First-principles data

Calculations on magnesium niobium boride (MgNbB<sub>4</sub>) in Immm with r²SCAN yield a volume per atom of 9.3 Å³ per atom. With r²SCAN, we obtain for potassium tungsten molybdenum oxide (K<sub>7</sub>WMo<sub>7</sub>O<sub>24</sub>) in R3m a volume per atom of 12.2 Å³ per atom. Calculations on GeAs in P63/mmc with HSE06+D3 yield a volume per atom of 23.0 Å³ per atom. With r²SCAN, we obtain for Fe<sub>2</sub>CoAs<sub>2</sub>P<sub>4</sub> in P2<sub>1</sub>/c a volume per atom of 13.5 Å³ per atom. With r²SCAN, we obtain for magnesium zirconium hydride (MgZrH<sub>4</sub>) in R-3m a volume per atom of 8.8 Å³ per atom. Experiment gives (SF3)(BF4) (Pnma) a volume of 13.77 Å³/atom (diffraction). Calculations on trifluorosulfonium tetrafluoroborate ((SF<sub>3</sub>)(BF<sub>4</sub>)) in Cmc2<sub>1</sub> with r2SCAN+rVV10 yield a volume per atom of 14.7 Å³ per atom. With r²SCAN, we obtain for aluminum diboride (AlB<sub>2</sub>) in Cmcm a volume per atom of 9.5 Å³ per atom. With BEEF-vdW, we obtain for gallium bismuth antimonide (Ga<sub>2</sub>BiSb<sub>2</sub>) in Cmc2<sub>1</sub> a volume per atom of 33.4 Å³ per atom. Calculations on KCuZn<sub>12</sub> intermetallic in Fm-3c with r²SCAN yield a volume per atom of 15.8 Å³ per atom. With r²SCAN, we obtain for Bi<sub>12</sub>WMo<sub>3</sub>Te<sub>2</sub>O<sub>36</sub> in P1 a volume per atom of 13.6 Å³ per atom. With r2SCAN+rVV10, we obtain for magnesium gallium selenide (MgGa<sub>2</sub>Se<sub>4</sub>) in R-3m a volume per atom of 24.0 Å³ per atom. With r2SCAN+rVV10, we obtain for Li<sub>2</sub>Ca<sub>11</sub>Si<sub>4</sub>S<sub>14</sub> in P-3m1 a volume per atom of 21.9 Å³ per atom. With HSEsol, we obtain for magnesium beryllium oxide (MgBe<sub>2</sub>O<sub>3</sub>) in Imm2 a volume per atom of 8.1 Å³ per atom. Measurements on Cs3Sb2Br9 (P-3m1) find a volume of 37.80 Å³/atom (diffraction). With r2SCAN+rVV10, we obtain for cesium antimony bromide (Cs<sub>3</sub>Sb<sub>2</sub>Br<sub>9</sub>) in P-3m1 a volume per atom of 36.6 Å³ per atom. Calculations on HfVO4 in P21/c with r2SCAN+U yield a volume per atom of 10.9 Å³ per atom. With r²SCAN, we obtain for HfW2O8 in C2/c a volume per atom of 15.8 Å³ per atom. Calculations on niobium molybdenum carbide (Nb<sub>8</sub>MoC<sub>9</sub>) in I4/mmm with r²SCAN yield a volume per atom of 11.2 Å³ per atom. With r²SCAN, we obtain for Re5Al3 in P4/nmm a volume per atom of 14.2 Å³ per atom. Calculations on Ba<sub>2</sub>Hg(BO<sub>3</sub>)<sub>2</sub> in C2/m with r2SCAN0 yield a volume per atom of 19.1 Å³ per atom. With GGA-PBEsol, we obtain for Ir<sub>5</sub>SiB<sub>2</sub> in I4/mcm a volume per atom of 11.9 Å³ per atom. Calculations on Ba<sub>4</sub>Au<sub>3</sub>Sn<sub>31</sub> intermetallic in R3m with r²SCAN yield a volume per atom of 35.9 Å³ per atom. With r²SCAN, we obtain for tungsten aluminum germanide (WAlGe) in C2/c a volume per atom of 15.0 Å³ per atom. With r²SCAN, we obtain for BeScAlTiO<sub>6</sub> in Pna2<sub>1</sub> a volume per atom of 9.7 Å³ per atom. Experiment gives BeO (P63mc) a volume of 6.90 Å³/atom (diffraction). Calculations on wurtzite BeO in P63mc with r2SCAN+rVV10 yield a volume per atom of 6.8 Å³ per atom.